Simulation summary

r2SCAN run on CaBe2As2 (0001) [P-3m1] finished: specific surface energy = 0.56 J/m^2
r2SCAN run on Pr3Rh2Sn2 [Pbcm] finished: mean atomic volume = 25.1 Å³/atom
r2SCAN run on FeSi-type RuSi (210) [P213] finished: specific surface energy = 2.45 J/m^2
r2SCAN run on TiSn(BO3)2 [R-3] finished: ΔE_f = -2.50 eV atom⁻¹
r²SCAN+rVV10 run on K4Sr(CN2)3 [Im-3m] finished: bulk modulus K = 57 GPa
r2SCAN run on Fe7Ni3 (11-2) [C2/m] finished: E_vac − E_F = 4.78 eV
r2SCAN run on HfSe [Pnma] finished: total magnetic moment per atom = 0.00 μB/atom
r2SCAN run on Mg2BeN2 [I4/mmm] finished: modulus of elasticity in shear = 69 GPa, elastic modulus = 175 GPa
r²SCAN+U run on Bi6Fe2Ti3O18 [Cm] finished: total magnetic moment per atom = 0.00 μB/atom
r2SCAN run on Ti2NbZn [F-43m] (remark: the magnetic order is undecided) finished: largest atom-resolved magnetic moment = 1.26 μ_B, net magnetization = 0.43 T, Fermi-level spin polarization magnitude = 9 %, energy of the lowest non-ferromagnetic order relative to the ferromagnetic state = 2 meV per magnetic atom
r²SCAN+U+rVV10 run on CaV4O9 [P4/n] finished: bulk modulus K = 67 GPa
r2SCAN run on Ba2(BO3)Br [P-3m1] finished: modulus of elasticity in shear = 22 GPa, elastic modulus = 57 GPa
r²SCAN0 run on LiBaP3O9·3H2O [P-1] finished: calculated bandgap energy = 8.48 eV
r2SCAN run on Sr2TeF2 [P-3m1] finished: ΔE_f = -3.25 eV atom⁻¹
r2SCAN run on V3Si2O8 (011) [Cmce] finished: specific surface energy = 1.74 J/m^2
r2SCAN run on ZrFe3 [P63/mmc] finished: mean atomic volume = 14.3 Å³/atom
a photovoltaic cell's simulation (drift-diffusion, with HSE06's gap and AMSET on r²SCAN's bands) run on ZnGaAsS [Pmn21], light: 450, lifetime: 1, gap: HSE06, bands: semilocal finished: optical-to-electrical conversion efficiency under 450 nm laser irradiation = 47.9 %, open-circuit voltage (V_OC) at a laser wavelength of 450 nm = 1.56 V, zero-bias spectral responsivity (SR) at a laser wavelength of 450 nm = 350 mA/W, fill factor (FF) under a 450 nm laser = 88 %
r²SCAN+rVV10 run on MgCdSeS [P3m1] finished: bulk modulus K = 56 GPa
r2SCAN run on Ti5O2 [C2/c] finished: total magnetic moment per atom = 0.00 μB/atom
r²SCAN+rVV10 run on SbPS4 (010) [P-1] finished: specific surface energy = 0.13 J/m^2
r2SCAN run on gamma-Na2BeF4 finished: bulk modulus K = 43 GPa
PBEsol run on C14 TiZn2 [P63/mmc] finished: total magnetic moment per atom = 0.37 μB/atom
r²SCAN+rVV10 run on ordered ZnSiAs0.5P1.5 (30-1) [C2] finished: specific surface energy = 1.10 J/m^2
r2SCAN run on gamma-Sr2GeSe4 finished: calculated bandgap energy = 2.18 eV [experimental value: band gap = 2.0 eV (optical)]